Within DFT (LDA), Ta3NbSn2Se12 (P1, #1) (remark: doubtful: the gap is so narrow that the bands may be crossed or inverted) is found to have a computed direct band gap of 0.107 eV.
Ge2MnSe4 (C2/m, #12) (ferromagnetic alignment) was studied in rev-vdW-DF2, where its mean atomic volume equals 22.0 Å³/atom.
CaAu5 (P6/mmm, #191) was studied in DFT-PBEsol, where its bulk elastic modulus equals 121 GPa.
Within DFT-PBEsol, Fe5CoPd2Ni2 (P4/mmm) is found to have a mean atomic volume of 11.8 Å³/atom.
Within DFT-HSE06, Sn3Te4 (R-3m, #166) is found to have a computed VBM–CBM gap of 0.00 eV.
In experiments on C26H8F4N4S2 (P21/c), a = 7.961, b = 7.08, c = 19.113 Å (single crystal, 294 K, single-crystal X-ray diffraction, on the paper's own axes). Within HSE06+D3, C26H8F4N4S2 (P21/c) (at 1 GPa) is found to have an a of 7.770 Å, a b-axis length of 6.866 Å, a length of lattice vector c of 18.53 Å, a mass per unit volume of 1.757 g/cm³, an average nearest-neighbor distance of 1.237 Å and a minimum distance from N to its nearest neighbors of 1.155 Å.
NaLa2TlSe4 (P2/m, #10) was studied in DFT-PBEsol, where its mean atomic volume equals 29.6 Å³/atom.
Within DFT-r2SCAN, LaBiIn2O6 (Pmn21, #31) (under biaxial strain of +0.5% in the (010) plane) is found to have a median of the optical transition energies of 7.182 eV.
SrAlO3 (Pm-3m, #221) was studied in BEEF-vdW, where its mean atomic volume equals 11.4 Å³/atom.
MgAg2GeSe4 (Fmm2) was studied in PET-MAD-S 1.6 (machine-learned potential), where its mean atomic volume equals 25.8 Å³/atom.
Within AM05, WC-type RuB (under uniaxial strain of +1.6% in the [11-20] direction) is found to have an average DOS within approximately ±0.2 eV of the Fermi level of 0.299 states/eV per atom and a mean carrier speed at the Fermi energy of 6.266 10⁵ m/s.
Within DFT-PBEsol, ZrTaNb (P3m1, #156) is found to have a mean atomic volume of 18.9 Å³/atom.
Within DFT-HSE06, Nb3Mn5Co3Zn (P3m1) is found to have an average DOS within approximately ±0.4 eV of the Fermi level of 0.478 states/eV per atom, a spin polarization near EF of -11.38 % and a largest atomic spin magnetic moment of 3.151 μB.
Within r2SCAN+rVV10, CoNiCl6 (P-31m, #162) is found to have a mass per unit volume of 3.228 g/cm³, an average nearest-neighbor distance of 2.242 Å, an a of 5.899 Å, a length of lattice vector c of 5.638 Å and an average distance from the Co site to its 6 nearest neighbors of 2.235 Å.
CaPb4S5 (I4/m, #87) was studied in DFT-PBEsol, where its mean atomic volume equals 25.2 Å³/atom.
Within HISS, BeMg3S2Te2 (R3m, #160) is found to have an electron effective mass m* of 0.27 m_e.
Within DFT-r2SCAN, SrPdCu4 (P-6m2, #187) (under biaxial strain of -0.75% in the (0001) plane) is found to have a (0001) out-of-plane strain of 0.612 %.
Experimentally, SrTe (Fm-3m) at ambient pressure has a refractive index of 2.408 (at 589 nm). Within TPSS, CsCl-type SrTe (Pm-3m) (at 2 GPa) is found to have a threshold energy for strong absorption (10 per micrometer) of 1.829 eV, a reflectance (589 nm) of 29.76 %, a real refractive index (589 nm) of 3.248, a 589 nm extinction coefficient of 0.673, a real refractive index (193 nm) of 1.665 and a 193 nm extinction coefficient of 2.313.
Ni2Si (Fm-3m, #225) was studied in DFT-HSE06, where its average DOS within approximately ±0.2 eV of the Fermi level equals 0.486 states/eV per atom and its mean carrier speed at the Fermi energy equals 6.736 10⁵ m/s.
Ni5Si (Pmmn, #59) (ferromagnetic) was studied in AM05 (remark: doubtful), where its total magnetic moment per atom equals 0.00 Bohr magnetons per atom.
Pb3Zn3S2Se4 (P3m1, #156) (cell parameters taken from Hg3Zn3S2Se4) was studied in DFT-PBEsol, where its computed VBM–CBM gap equals 0.24 eV.
Within MACE-MPA-0 (machine-learned potential), Ba2SnTe3 (C2/c, #15) (biaxially strained by +1.5% in the (001) plane, cell otherwise fixed) is found to have a strain energy of 3.657 meV atom⁻¹ and a direction-averaged in-plane stress σip (positive for tension) of 0.915 GPa.
Within DFT-PBEsol, Co6NiGe4 (P3m1, #156) is found to have a mean atomic volume of 11.8 Å³/atom.
Cu2HgPbS3Se (P1, #1) (P1 ordering, 50% unlike pairs) was studied in DFT-HSE06, where its average DOS within approximately ±0.4 eV of the Fermi level equals 0.168 states/eV per atom.
Within r2SCAN+rVV10, LiNaTa2O6 (Amm2, #38) is found to have a formation energy per atom of -2.91 eV/atom.
In experiments on InF3 (R-3c), the volume is 15.19 Å³/atom (diffraction). InF3 (R-3c, #167) was studied in DFT-PBEsol, where its mean atomic volume equals 15.2 Å³/atom.
Within DFT (LDA), TiSe2 (Pnma, #62) (remark: doubtful: it includes the strain energy of another functional's geometry) is found to have a relative energy E_rel (reference: R-3m structure) of 56.58 meV atom⁻¹.
Ba2CuFeO3S (P4/nmm, #129) (under biaxial strain of -3.6% in the (100) plane) was studied in LAK, where its computed VBM–CBM gap equals 0.00 eV.
Within DFT-HSE06, CsRbPb2Br6 (P4/mmm, #123) (shear strain of +3.6% between the [110] and [001] directions) is found to have an average nearest-neighbor distance of 3.207 Å, a minimum distance from Cs to its nearest neighbors of 4.167 Å and a longest Cs–X distance (X = first-shell neighbor) of 4.285 Å.
PbSn4S5 (I4, #79) was studied in PET-OMat-S (machine-learned potential), where its lowest ω_opt(Γ) (< 0 if imaginary) equals -40.35 cm^-1.
Within r2SCAN+D3(BJ), C31H19N3 (Cc, #9) (biaxially strained by -1.5% in the (001) plane, cell otherwise fixed) (remark: doubtful: the cell isn't fully relaxed) is found to have a directional harmonic mean hole mass ⟨1/mh*⟩⁻¹ of 3.806 m_e and a direction-averaged in-plane stress σip (positive for tension) of -0.550 GPa.
LuHgSn2 (P4/nmm, #129) was studied in rev-vdW-DF2, where its computed VBM–CBM gap equals 0.00 eV.